According to DFT-r2SCAN, Al5 Zn2 in C2/m (+3% biaxial strain in the (001) plane, other dimensions held) (remark: doubtful) has an energy relative to the unstrained cell of 16.49 meV/atom.

At the PET-OMat-S (machine-learned potential) level, MgCd2ZnSe4 in Imm2 shows a volume of 28 Å³/atom.

At the SevenNet-l3i5 (machine-learned potential) level, Bi1 Dy1 Pd1 in F-43m (remark: not the ground state) shows a volume of 25 Å³/atom.

At the MACE-MPA-0 (machine-learned potential) level, Cs1 Lu1 Mn2 O6 in P-6m2 (at 6 GPa) shows a volume of 12 Å³/atom.

At the DFT (LDA) level, lead(II) oxide (PbO) in Cmce (remark: doubtful: it includes the strain energy of another functional's geometry) shows an energy of formation of -1.2 eV/atom. As measured, PbO (α, tetragonal, P4/nmm) has a formation enthalpy of -219 kJ/mol.

According to DFT-r2SCAN, cinnabar-phase cadmium telluride has a transverse speed of sound in a polycrystal of 1.694 km/s and an elastic Debye temperature of 179.0 K. As measured, CdTe (cubic, F-43m) has a Debye temperature of 160 K. As measured, CdTe (zincblende, F-43m) has a transverse speed of sound of 1.7 km/s (300 K).

According to SevenNet-l3i5 (machine-learned potential), Nb1 O6 Sn1 Sr2 in P4/mmm (remark: without LO-TO splitting) has a top optical phonon of 632 cm-1.

According to PBE+U, Cr1 Li2 O5 Si1 in Pmn21 has a largest spin moment on one atom of 2.100 μB.

According to DFT-PBE, Ge3 N8 Si3 in P-6 (+0.75% biaxial strain in the (0001) plane) has an energy relative to the unstrained cell of 1.738 meV/atom and a mean in-plane stress, positive in tension of 3.361 GPa.

According to DFT-PBEsol, body-centered cubic tin has a volume of 26 Å³/atom. Experimentally, Sn (I41/amd) has a volume of 27.06 Å³/atom (298 K, diffraction).

According to DFT-r2SCAN, Ni5 Pd1 in P-6m2 has a net moment of 0.6 μB/atom.

According to DFT (LDA), a sheet of Hf1 S4 V1 has a work function of 5.9 eV.